Computed values

* calcium copper chloride CaCuCl$_{4}$, 2D sheet: PBEsol (remark: without LO-TO splitting) highest-frequency Γ mode without LO–TO splitting 286 cm-1
* YIn4N5 (C2/m), on the lattice of YSc4N5: r2SCANh computed bandgap energy 2.0 eV
* Co (Im-3m): r2SCAN net magnetization 1.9 μB per atom [measured: saturation moment per atom 1.41 μB (bcc)]
* Cd$_{4}$SeTe$_{3}$ (R3m): PBE total energy with respect to the Cm structure -1.89 meV per atom
* HfGe$_{3}$O$_{8}$ (P-42m): PBEsol electron effective mass 0.26 m0
* Rb$_{3}$Cl$_{2}$Br (P-6m2), uniaxial strain ε = -2.4% along [0001]: MACE-MPA-0 (machine-learned potential) strain energy E$_{s}$ 2.040 meV per atom, uniaxial normal stress (compression negative) -0.703 GPa
* L12 MnZn$_{3}$ (Pm-3m), in the unit cell of TiZn$_{3}$: SevenNet-l3i5 (machine-learned potential) shear modulus (VRH average) 16.57 GPa, Hill-averaged Young's modulus 45.28 GPa, elastic stiffness c11 68.84 GPa, elastic stiffness c12 50.08 GPa, elastic stiffness c44 24.26 GPa, Poisson's ratio (Voigt–Reuss–Hill average) 0.366
* barium yttrium niobium oxide Ba$_{2}$YNbO$_{6}$ (P4/mmm): MACE-MPA-0+D3(BJ) (machine-learned potential) bulk modulus B 132 GPa
* tantalum vanadium iron boride Ta$_{4}$VFe$_{5}$B$_{5}$ (Pmmn): PBE largest atomic spin magnetic moment 1.500 Bohr magnetons
* zirconium sulfide Zr$_{3}$S$_{4}$ (Cmmm), -3% (100) biaxial strain: PBE mean atomic volume 19 Å^3/atom
* Ge$_{5}$Si (P-3m1), (0001) plane strained biaxially by -3%, remaining dimensions unchanged: LDA (remark: without LO-TO splitting) highest-frequency Γ mode without LO–TO splitting 422 cm-1
* TaSbS$_{5}$ (I4mm): PBE mean atomic volume 38 Å^3/atom
* rocksalt LaP (Fm-3m), -2.4% (001) biaxial strain: RPBE (remark: without LO-TO splitting) highest-frequency Γ mode without LO–TO splitting 198 cm-1
* SiO2 (Fd-3m): PBE electron effective mass 1.70 m0 [measured: SiO2 (amorphous): electron mass 0.5 m_e (film, tunnelling effective mass, thermally grown thin oxide, Fowler-Nordheim tunnelling)]
* Cu3GeO4 (Cm), at 3 GPa: rev-vdW-DF2 electronic density of states near the Fermi level (within about 0.2 eV) 0.597 states/eV per atom
* magnesium cadmium tin oxide MgCdSn$_{2}$O$_{6}$ (R3), external pressure of 4 GPa: PBE (remark: doubtful) directional harmonic mean hole mass ⟨1/m$_{h}$*⟩⁻¹ 2.253 m0
* Sr3HfTi2O9 (P4/mmm): PBE0 computed bandgap energy 3.9 eV
* AlBAs$_{2}$ (R3m), uniaxial strain ε = -1.5% along [0001]: PET-OMAD-S (machine-learned potential) mean atomic volume 18 Å^3/atom
* tungsten aluminum molybdenum nitride W$_{3}$AlMo$_{2}$N$_{6}$ (Cm), strained +2.25% in shear between [001] and [010]: PBE electronic density of states near the Fermi level (within about 0.4 eV) 0.324 states/eV per atom, strain energy E$_{s}$ 3.388 meV per atom, stress in shear 4.803 GPa
* lanthanum tantalum oxide LaTaO$_{4}$ (P-4m2): AM05 computed bandgap energy 2.0 eV
* HfTi$_{3}$Se$_{5}$O$_{3}$ (Pmm2), external pressure of 9 GPa: PBEsol maximum first-shell bond length around hafnium 1.975 angstrom, relative volume change -8.496 %
* Sc-Mn-Sn compound ScMn$_{6}$Sn$_{6}$ (P6/mmm), AFM, alternating (0001) planes: LDA (VWN) net magnetization 0.0 μB per atom
* SbVO4 (Cmmm): HSE03 largest atomic spin magnetic moment 1.515 Bohr magnetons
* L12 Ni$_{3}$Fe: SevenNet-0 (machine-learned potential) shear modulus (VRH average) 54.55 GPa, Hill-averaged Young's modulus 148.2 GPa, elastic stiffness c11 218.6 GPa, elastic stiffness c12 152.2 GPa, elastic stiffness c44 76.12 GPa, Poisson's ratio (Voigt–Reuss–Hill average) 0.358 [measured: C11 246 GPa (298 K), C12 153.8 GPa (rectangular parallelepiped resonance), C44 124 GPa (298 K)]
* Li$_{6}$S$_{2}$HBr (C2): PET-OMat-S+D3(BJ) (machine-learned potential) lowest optical phonon frequency at Γ (imaginary shown as negative) -68.05 cm-1
* Mo2 Re1 S8 Ti1 (Imm2, #44): PBE+D3(BJ) formation energy per atom -1.0 eV per atom
* Au$_{8}$O$_{3}$S (P-42m), -0.8% (001) biaxial strain: PBEsol lattice constant a 4.742 angstrom, unit cell dimension c 9.928 angstrom, mass per unit volume 12.31 g/cm³, average distance from each atom to its closest neighbor 2.057 angstrom, shortest S–X distance (X in the first shell) 2.224 angstrom, maximum first-shell bond length around sulfur 2.224 angstrom
* nickel zinc oxide NiZn$_{2}$O$_{3}$ (Cm): PBE (remark: not the ground state) net magnetization 0.0 μB per atom
* copper chromium nickel oxide Cu$_{2}$CrNiO$_{4}$ (P2/c): PBE+U formation energy per atom -1.4 eV per atom
* AgI (Fm-3m): WC computed minimum vertical band gap 2.112 eV [measured: AgI (wurtzite, P63mc): band gap 2.8 eV (300 K)]
* MgLa$_{2}$SiO$_{6}$ (P4/mmm): LAK electron effective mass 0.57 m0
* HfVN2 (P4/mmm): r2SCAN electronic density of states near the Fermi level (within about 0.2 eV) 0.346 states/eV per atom, Fermi velocity averaged over the Fermi surface 4.962 10⁵ m/s